DFT results

We ran HSE06 on Au3Mg in I4/mmm, no. 139 (lattice parameters set to TiAu3 values) and found that its calculated bandgap energy is 0.00 eV. When Ba3SiO in Imma, no. 74 is calculated with r2SCAN, the calculated bandgap energy is 0.23 eV. Experiment gives Ba3SiO (orthorhombic inverse perovskite, Pnma) a band gap of 0.62 eV (ceramic, 300 K, diffuse reflectance). We ran B3LYP on In2SbAsS6 in Pmn2_1, no. 31 and found that its calculated bandgap energy is 2.42 eV. We ran B3PW91 on CuInS2 in R3m and found that its calculated bandgap energy is 0.33 eV. Measurements on CuInS2 (chalcopyrite, I-42d) find a band gap of 1.53 eV. We ran r2SCAN on ZnRb2GeSe4 in I-42m, no. 121 and found that its calculated bandgap energy is 2.12 eV. When zincblende cadmium telluride (+3% shear deformation between [001] and [110]) is calculated with MN15, the calculated bandgap energy is 2.33 eV. As measured, unstrained CdTe (zincblende, F-43m) has a band gap of 1.49 eV (298 K, direct). We ran LDA on YNi3Si2 in Cmmm and found that its calculated bandgap energy is 0.00 eV. We ran AM05 on Ti2Sn in P63/mmc and found that its calculated bandgap energy is 0.00 eV. We ran HSE06 on AuLaSi2 in R-3m, no. 166 (lattice parameters set to LaRhSi2 values) and found that its calculated bandgap energy is 0.00 eV. When In3Pd3Pt3Sc2Zr in Imm2, no. 44 (ε_biax = -1% in the (100) plane) is calculated with HISS, the calculated bandgap energy is 0.00 eV. We ran PBEsol on Pd3Cs2Se4 in Fmmm, no. 69 (lattice parameters set to Cs2Ni3Se4 values) and found that its calculated bandgap energy is 0.71 eV. We ran LDA on YKSSe in R3m, no. 160 and found that its calculated bandgap energy is 1.73 eV. We ran r²SCANh on Cs4KCuO2Te in P4/mmm and found that its calculated bandgap energy is 1.74 eV. When BaSr2Ti3O9 in P4/mmm is calculated with PBE0-1/3, the calculated bandgap energy is 4.80 eV. When AgGeP in R3m (on the lattice of AuGeP) is calculated with PBEsol, the calculated bandgap energy is 0.59 eV. We ran DD-r²SCANH on ZnSiN2 in R-3m (+1.5% uniaxial strain along [0001], other dimensions held) and found that its calculated bandgap energy is 3.94 eV.